{"compound": "Zr₃Al", "space_group": "Pm3̄n, #223", "system": "on the lattice of Nb3Al", "method": "r2SCAN", "Voigt–Reuss–Hill shear modulus [GPa]": 74.57, "Young's modulus (Voigt–Reuss–Hill average) [GPa]": 198.6, "elastic modulus C11 [GPa]": 333.0, "elastic modulus C12 [GPa]": 128.2, "elastic modulus C44 [GPa]": 60.18, "polycrystalline Poisson's ratio ν (Hill average)": 0.332, "observed": "unstrained Zr3Al (L1_2, Pm-3m): Young's modulus = 135 GPa"}
{"compound": "V2W2CN3", "space_group": "Pmm2", "method": "MACE-MPA-0 (machine-learned potential)", "Voigt–Reuss–Hill shear modulus [GPa]": 160.5, "Young's modulus (Voigt–Reuss–Hill average) [GPa]": 425.2}
{"compound": "Ru₃IrO₈", "space_group": "Cmmm, #65", "method": "GFN1-xTB (tight binding)", "Voigt–Reuss–Hill shear modulus [GPa]": 67.85, "Young's modulus (Voigt–Reuss–Hill average) [GPa]": 179.9, "polycrystalline Poisson's ratio ν (Hill average)": 0.326, "longitudinal wave velocity of the polycrystalline aggregate [km s⁻¹]": 5.730, "polycrystalline transverse sound velocity [km s⁻¹]": 2.913, "Debye temperature from elastic constants [K]": 439.8}
{"compound": "In4Te2SeS", "space_group": "P3m1", "method": "PET-OMat-S+D3(BJ) (machine-learned potential)", "Voigt–Reuss–Hill shear modulus [GPa]": 14.24, "Young's modulus (Voigt–Reuss–Hill average) [GPa]": 36.55, "elastic modulus C11 [GPa]": 57.45, "elastic modulus C12 [GPa]": 22.19, "elastic modulus C13 [GPa]": 14.82, "elastic modulus C33 [GPa]": 40.31}
{"compound": "Ni₄GeSi₃", "space_group": "R3, #146", "method": "PET-OMat-S (machine-learned potential)", "Voigt–Reuss–Hill shear modulus [GPa]": 34.79, "Young's modulus (Voigt–Reuss–Hill average) [GPa]": 97.44, "elastic modulus C11 [GPa]": 231.2, "elastic modulus C12 [GPa]": 130.7, "elastic modulus C13 [GPa]": 135.8, "elastic modulus C33 [GPa]": 202.0}
{"compound": "rocksalt titanium mononitride", "space_group": "Fm3̄m, #225", "method": "GFN1-xTB (tight binding)", "Voigt–Reuss–Hill shear modulus [GPa]": 103.7, "Young's modulus (Voigt–Reuss–Hill average) [GPa]": 271.4, "elastic modulus C11 [GPa]": 376.6, "elastic modulus C12 [GPa]": 167.7, "elastic modulus C44 [GPa]": 103.1, "observed": "shear modulus = 176.2 GPa, Young's modulus = 440 GPa, C11 = 625 GPa (cubic), C12 = 165 GPa (cubic), C44 = 163 GPa (cubic)"}
{"compound": "Nb3V2N5", "space_group": "C2/m", "method": "PET-OMat-S (machine-learned potential)", "remark": "not the ground state", "Voigt–Reuss–Hill shear modulus [GPa]": 54.53, "Young's modulus (Voigt–Reuss–Hill average) [GPa]": 153.2, "polycrystalline Poisson's ratio ν (Hill average)": 0.405, "longitudinal wave velocity of the polycrystalline aggregate [km s⁻¹]": 6.817, "polycrystalline transverse sound velocity [km s⁻¹]": 2.730, "Debye temperature from elastic constants [K]": 424.2}
{"compound": "pyrite-type NiAs2", "space_group": "Pa-3", "method": "SevenNet-0 (machine-learned potential)", "Voigt–Reuss–Hill shear modulus [GPa]": 23.37, "Young's modulus (Voigt–Reuss–Hill average) [GPa]": 65.60, "elastic modulus C11 [GPa]": 144.4, "elastic modulus C12 [GPa]": 97.65, "elastic modulus C44 [GPa]": 23.36, "polycrystalline Poisson's ratio ν (Hill average)": 0.403}
{"compound": "HfSnS4", "space_group": "P-3m1", "method": "LDA", "Voigt–Reuss–Hill shear modulus [GPa]": 27.06, "Young's modulus (Voigt–Reuss–Hill average) [GPa]": 66.61, "elastic modulus C11 [GPa]": 144.1, "elastic modulus C12 [GPa]": 31.96, "elastic modulus C13 [GPa]": 12.17}
{"compound": "Ga4P3Sb", "space_group": "Amm2", "method": "GFN1-xTB (tight binding)", "Voigt–Reuss–Hill shear modulus [GPa]": 33.18, "Young's modulus (Voigt–Reuss–Hill average) [GPa]": 85.16, "polycrystalline Poisson's ratio ν (Hill average)": 0.283, "theoretical Vickers hardness (H_v, empirical model) [GPa]": 5.011, "longitudinal wave velocity of the polycrystalline aggregate [km s⁻¹]": 5.061, "polycrystalline transverse sound velocity [km s⁻¹]": 2.784}
{"compound": "Zr₅Bi₃As", "space_group": "P6₃/mcm, #193", "method": "MACE-MPA-0 (machine-learned potential)", "Voigt–Reuss–Hill shear modulus [GPa]": 63.41, "Young's modulus (Voigt–Reuss–Hill average) [GPa]": 159.5, "elastic modulus C11 [GPa]": 212.1, "elastic modulus C12 [GPa]": 74.43, "elastic modulus C13 [GPa]": 68.85, "elastic modulus C33 [GPa]": 152.3}
{"compound": "AlMoCo₆", "space_group": "P6̄m2, #187", "method": "SevenNet-l3i5 (machine-learned potential)", "Voigt–Reuss–Hill shear modulus [GPa]": 64.52, "Young's modulus (Voigt–Reuss–Hill average) [GPa]": 175.6, "elastic modulus C11 [GPa]": 291.8, "elastic modulus C12 [GPa]": 205.4, "elastic modulus C13 [GPa]": 131.9, "elastic modulus C33 [GPa]": 373.2}
{"compound": "Au₅Zn", "space_group": "R32, #155", "method": "PET-OMat-S (machine-learned potential)", "Voigt–Reuss–Hill shear modulus [GPa]": 17.33, "Young's modulus (Voigt–Reuss–Hill average) [GPa]": 49.68, "elastic modulus C11 [GPa]": 145.7, "elastic modulus C12 [GPa]": 122.5, "elastic modulus C13 [GPa]": 103.4, "elastic modulus C33 [GPa]": 169.6}
{"compound": "Li2TaSbO6", "space_group": "R-3", "method": "PBE", "Voigt–Reuss–Hill shear modulus [GPa]": 102.5, "Young's modulus (Voigt–Reuss–Hill average) [GPa]": 249.6, "elastic modulus C11 [GPa]": 271.1, "elastic modulus C12 [GPa]": 57.43, "elastic modulus C13 [GPa]": 99.52}
{"compound": "Nowotny–Juza lithium zinc arsenide", "method": "PBEsol", "Voigt–Reuss–Hill shear modulus [GPa]": 43.92, "Young's modulus (Voigt–Reuss–Hill average) [GPa]": 107.0, "elastic modulus C11 [GPa]": 113.0, "elastic modulus C12 [GPa]": 38.57, "elastic modulus C44 [GPa]": 49.05}
{"compound": "GaAl₅N₃As₃", "space_group": "P3m1, #156", "method": "PET-OMat-S (machine-learned potential)", "Voigt–Reuss–Hill shear modulus [GPa]": 45.12, "Young's modulus (Voigt–Reuss–Hill average) [GPa]": 116.4, "elastic modulus C11 [GPa]": 137.8, "elastic modulus C12 [GPa]": 53.18, "elastic modulus C13 [GPa]": 62.58, "elastic modulus C33 [GPa]": 224.1}
{"compound": "CaGa₂P₂", "space_group": "P6₃/mmc, #194", "method": "PBE", "Voigt–Reuss–Hill shear modulus [GPa]": 46.68, "Young's modulus (Voigt–Reuss–Hill average) [GPa]": 112.4, "elastic modulus C11 [GPa]": 131.7, "elastic modulus C12 [GPa]": 32.41, "elastic modulus C13 [GPa]": 30.42}
{"compound": "AlW₇", "space_group": "Cmmm, #65", "method": "MACE-MPA-0 (machine-learned potential)", "Voigt–Reuss–Hill shear modulus [GPa]": 117.1, "Young's modulus (Voigt–Reuss–Hill average) [GPa]": 312.6, "polycrystalline Poisson's ratio ν (Hill average)": 0.335, "longitudinal wave velocity of the polycrystalline aggregate [km s⁻¹]": 5.232, "polycrystalline transverse sound velocity [km s⁻¹]": 2.606, "Debye temperature from elastic constants [K]": 346.8}
{"compound": "CdZn₂S₃", "space_group": "P3m1, #156", "method": "PBEsol", "Voigt–Reuss–Hill shear modulus [GPa]": 26.48, "Young's modulus (Voigt–Reuss–Hill average) [GPa]": 70.66, "elastic modulus C11 [GPa]": 110.0, "elastic modulus C12 [GPa]": 49.98, "elastic modulus C13 [GPa]": 47.26}
{"compound": "InGaAl₂N₄", "space_group": "P4̄m2, #115", "method": "MACE-MPA-0+D3(BJ) (machine-learned potential)", "Voigt–Reuss–Hill shear modulus [GPa]": 90.95, "Young's modulus (Voigt–Reuss–Hill average) [GPa]": 233.3, "elastic modulus C11 [GPa]": 336.7, "elastic modulus C12 [GPa]": 48.94, "elastic modulus C13 [GPa]": 145.4, "elastic modulus C33 [GPa]": 257.4}
{"compound": "CuBeN", "space_group": "P21/c", "method": "PET-MAD-S 1.6 (machine-learned potential)", "Voigt–Reuss–Hill shear modulus [GPa]": 47.91, "Young's modulus (Voigt–Reuss–Hill average) [GPa]": 129.4, "polycrystalline Poisson's ratio ν (Hill average)": 0.351, "longitudinal wave velocity of the polycrystalline aggregate [km s⁻¹]": 6.581, "polycrystalline transverse sound velocity [km s⁻¹]": 3.154, "Debye temperature from elastic constants [K]": 490.9}
{"compound": "In₃GaAlAs₅", "space_group": "R3m, #160", "method": "MACE-MPA-0+D3(BJ) (machine-learned potential)", "Voigt–Reuss–Hill shear modulus [GPa]": 23.00, "Young's modulus (Voigt–Reuss–Hill average) [GPa]": 61.35, "elastic modulus C11 [GPa]": 100.4, "elastic modulus C12 [GPa]": 44.95, "elastic modulus C13 [GPa]": 37.04, "elastic modulus C33 [GPa]": 114.2}
{"compound": "SnHf₂SiO₈", "space_group": "Immm, #71", "method": "MACE-MPA-0 (machine-learned potential)", "Voigt–Reuss–Hill shear modulus [GPa]": 97.44, "Young's modulus (Voigt–Reuss–Hill average) [GPa]": 250.9, "polycrystalline Poisson's ratio ν (Hill average)": 0.287, "longitudinal wave velocity of the polycrystalline aggregate [km s⁻¹]": 6.528, "polycrystalline transverse sound velocity [km s⁻¹]": 3.566, "Debye temperature from elastic constants [K]": 525.9}
{"compound": "KMgAs", "space_group": "P6₃mc, #186", "method": "PET-OMat-S (machine-learned potential)", "Voigt–Reuss–Hill shear modulus [GPa]": 13.48, "Young's modulus (Voigt–Reuss–Hill average) [GPa]": 33.97, "elastic modulus C11 [GPa]": 65.48, "elastic modulus C12 [GPa]": 25.11, "elastic modulus C13 [GPa]": 3.61, "elastic modulus C33 [GPa]": 35.03}
{"compound": "BAlAsN", "space_group": "P3m1", "method": "PET-OMat-S (machine-learned potential)", "Voigt–Reuss–Hill shear modulus [GPa]": 95.48, "Young's modulus (Voigt–Reuss–Hill average) [GPa]": 232.5, "elastic modulus C11 [GPa]": 303.3, "elastic modulus C12 [GPa]": 64.23, "elastic modulus C13 [GPa]": 47.41, "elastic modulus C33 [GPa]": 309.5}
{"compound": "LaHo3N4", "space_group": "Pm-3m", "method": "SevenNet-l3i5 (machine-learned potential)", "Voigt–Reuss–Hill shear modulus [GPa]": 90.19, "Young's modulus (Voigt–Reuss–Hill average) [GPa]": 225.6, "elastic modulus C11 [GPa]": 254.5, "elastic modulus C12 [GPa]": 98.70, "elastic modulus C44 [GPa]": 99.44}
{"compound": "AlGa₃SbP₃", "space_group": "R3m, #160", "method": "GFN1-xTB (tight binding)", "Voigt–Reuss–Hill shear modulus [GPa]": 31.32, "Young's modulus (Voigt–Reuss–Hill average) [GPa]": 81.44, "elastic modulus C11 [GPa]": 114.2, "elastic modulus C12 [GPa]": 46.70, "elastic modulus C13 [GPa]": 42.49, "elastic modulus C33 [GPa]": 118.9}
{"compound": "NbTaC₂", "space_group": "R3m, #160", "method": "PET-OMAD-S (machine-learned potential)", "Voigt–Reuss–Hill shear modulus [GPa]": 63.97, "Young's modulus (Voigt–Reuss–Hill average) [GPa]": 174.9, "elastic modulus C11 [GPa]": 316.1, "elastic modulus C12 [GPa]": 177.5, "elastic modulus C13 [GPa]": 166.7, "elastic modulus C33 [GPa]": 321.6}
{"compound": "MnFePtCo", "space_group": "P4mm, #99", "method": "MACE-MPA-0 (machine-learned potential)", "Voigt–Reuss–Hill shear modulus [GPa]": 63.88, "Young's modulus (Voigt–Reuss–Hill average) [GPa]": 171.7, "elastic modulus C11 [GPa]": 265.7, "elastic modulus C12 [GPa]": 94.87, "elastic modulus C13 [GPa]": 182.3, "elastic modulus C33 [GPa]": 224.3}
{"compound": "lanthanum lutetium oxide (LaLuO₃)", "space_group": "P3m1, #156", "method": "PBEsol", "Voigt–Reuss–Hill shear modulus [GPa]": 30.32, "Young's modulus (Voigt–Reuss–Hill average) [GPa]": 84.71, "elastic modulus C11 [GPa]": 225.2, "elastic modulus C12 [GPa]": 157.6, "elastic modulus C13 [GPa]": 90.92}
{"compound": "wurtzite gallium antimonide", "method": "LDA", "Voigt–Reuss–Hill shear modulus [GPa]": 33.51, "Young's modulus (Voigt–Reuss–Hill average) [GPa]": 83.78, "elastic modulus C11 [GPa]": 105.8, "elastic modulus C12 [GPa]": 36.28, "elastic modulus C13 [GPa]": 23.86, "elastic modulus C33 [GPa]": 123.0, "observed": "GaSb (F-43m): shear modulus = 34.2 GPa (isotropic average of measured elastic constants), Young's modulus = 85 GPa (polycrystal, 298 K)"}
{"compound": "In₃Te₂S", "space_group": "P3̄m1, #164", "method": "SevenNet-l3i5 (machine-learned potential)", "Voigt–Reuss–Hill shear modulus [GPa]": 15.92, "Young's modulus (Voigt–Reuss–Hill average) [GPa]": 42.56, "elastic modulus C11 [GPa]": 63.74, "elastic modulus C12 [GPa]": 33.34, "elastic modulus C13 [GPa]": 34.60, "elastic modulus C33 [GPa]": 58.36}